Calculated properties

formula  space group  case  theory  remark  result  measured
BaGa2B2Se7  R32  -  WC  -  calculated electronic band gap 1.12 eV  -
KCsAs₃  Fmmm  -  r²SCAN  -  ρ 3.619 g/cc; mean nearest-neighbour (NN) spacing 2.886 angstrom; a-axis lattice constant 8.778 angstrom; length of lattice vector b 10.10 angstrom; length of lattice vector c 16.43 angstrom; average distance from the As site to its 2 nearest neighbors 2.392 angstrom  -
NiFeP  P6̄2m  fixed FeNiAs cell  PBEsol+DMFT  -  calculated electronic band gap 0.00 eV  -
AlAu3O6  C2/m  +0.5% uniaxial strain along [010]  r²SCAN  -  calculated electronic band gap 1.10 eV  -
Cu₂Y₂Te  P6̄m2  -  GGA-PBEsol  -  DOS within ~0.2 eV of E_F 0.627 states/eV per atom  -
TiRu5Al4  P4/mmm  at 5 GPa  PET-OMat-S (machine-learned potential)  -  atomic volume 13.5 A^3/atom  -
Ni₂LuSi₃  I4/mmm  -  r²SCAN  -  ρ 7.162 g/cc; mean nearest-neighbour (NN) spacing 2.373 angstrom; a-axis lattice constant 3.848 angstrom; length of lattice vector c 23.59 angstrom; average distance from the Lu site to its 16 nearest neighbors 2.998 angstrom  -
Ni₃Co₄Fe  Pmm2  -  GGA-PBEsol  -  DOS within ~0.2 eV of E_F 1.052 states/eV per atom; electron spin polarization in an energy window around E_F -67.96 %; isotropic shear modulus μ (Hill approximation) 107.8 GPa; Young's modulus E in the Hill approximation 280.1 GPa; largest on-site spin moment 2.488 μB; Poisson's ratio (Hill) 0.299  -
Ba2Pt2Pd2Sb3  I-4m2  -  OFR2  -  DOS within ~0.2 eV of E_F 0.446 states/eV per atom  -
Fe₂TiSr₃O₉  P4/mmm  +1.6% axial strain in the [110] direction  rSCAN  -  DOS within ~0.4 eV of E_F 0.114 states/eV per atom; electron spin polarization in an energy window around E_F 27.08 %; largest on-site spin moment 3.414 μB  -
AlGaIn₂N₄  Imm2  (001) plane strained biaxially by +2%, remaining dimensions unchanged  PBEsol+D3  -  calculated minimum vertical band gap 0.579 eV  -
PtSSe  P3m1  -0.5% axial strain in the [112̄0] direction  r2SCAN+D3(BJ)  -  atomic volume 19.8 A^3/atom  -
WTi₃Ta₄  P4/mmm  -  PET-OMAD-S (machine-learned potential)  -  E_form 0.04 eV per atom  -
C6H10Cl4N4Ni  P-1  on the lattice of C6H10Cl4N4Pt  RS-DDH  -  calculated minimum vertical band gap 5.563 eV  -
TaCu5  Cmmm  -  GGA-PBEsol  -  E_form 0.15 eV per atom  -
ZrMgAg₂SeS₃  Pm  -  GGA-PBEsol  -  calculated electronic band gap 0.87 eV  -
CrZr₂HfC₄  P1̄  P1̄ ordering  HSE03  doubtful: it includes the strain energy of another functional's geometry  total energy with respect to the C2/m-ordered phase 6.815 meV/atom  -
C₂H₆Br₂SSe  P2₁/c  -  rVV10  -  atomic volume 15.0 A^3/atom  volume 14.88 Å³/atom (100 K, diffraction)
TiHfAsB  P6₃mc  -  GGA-PBEsol  -  bulk elastic modulus 155 GPa  -
AlMo₂Nb₃  P4/mmm  -  MACE-MPA-0 (machine-learned potential)  -  min. optical phonon freq. at Γ (imag. as negative) 80.64 cm⁻¹  -
Pb2Sn2MgCdS6  C2  on the lattice of Pb2Sn2MgCdSe6  HSE  doubtful: a control may not isolate what it is meant to, or may not be quite as described  calculated minimum vertical band gap 1.545 eV  -
K4NaLiB2P4  Cm  -  r²SCAN  -  median energy of optical excitations 4.582 eV  -
orthorhombic beryllium silicon nitride  Pna2₁  (001)-plane biaxial strain: +0.75%  GGA-PBEsol  -  atomic volume 8.5 A^3/atom  unstrained BeSiN2 (Pna21): volume 8.36 Å³/atom (diffraction)
Ca₄O₂TeSe  Amm2  -  HSE  -  threshold energy for strong absorption (10 per micrometer) 3.730 eV; 589 nm reflectivity 15.02 %; n at 589 nm 2.265; extinction coefficient k at 589 nm 0.000; n at 193 nm 2.184; extinction coefficient k at 193 nm 1.831  -
Ti₂N₂S  Cmc2₁  uniaxial [001] strain of +2%, laterally clamped  GW (G0W0@r2SCAN)  -  calculated minimum vertical band gap 2.740 eV  -
Ga₂RuZr₆  P6̄2m  -  HSE  -  E_form -0.49 eV per atom  -
NiPd2In3  P3m1  -  GGA-PBEsol  -  E_form -0.09 eV per atom  -
V₂Sc  P6/mmm  (0001)-plane biaxial strain: +3%  GGA-PBEsol  -  calculated electronic band gap 0.00 eV  -
CdLi₂STe  P3m1  (0001)-plane biaxial strain: +1.5%  r²SCAN  -  directionally averaged hole effective mass (harmonic mean) 0.402 m₀; energy relative to the unstrained structure 2.254 meV/atom; average of the two in-plane principal stresses (tension taken as positive) 1.062 GPa  -
Sc5Co  C2/m  -  GAM  doubtful: it includes the strain energy of another functional's geometry  E_form 0.02 eV per atom  -
MgAs2  Cmce  -  GGA-PBEsol  -  isotropic shear modulus μ (Hill approximation) 31.36 GPa; Young's modulus E in the Hill approximation 79.40 GPa; Poisson's ratio (Hill) 0.266; longitudinal sound velocity v_l (polycrystalline) 4.668 km s⁻¹; S-wave velocity of the polycrystalline material 2.635 km s⁻¹; Debye temperature derived from elastic moduli 314.6 K  -
Gd₃SbO₃  C2/m  -  SevenNet-l3i5 (machine-learned potential)  not the ground state  atomic volume 19.6 A^3/atom  volume 19.30 Å³/atom (293 K, diffraction)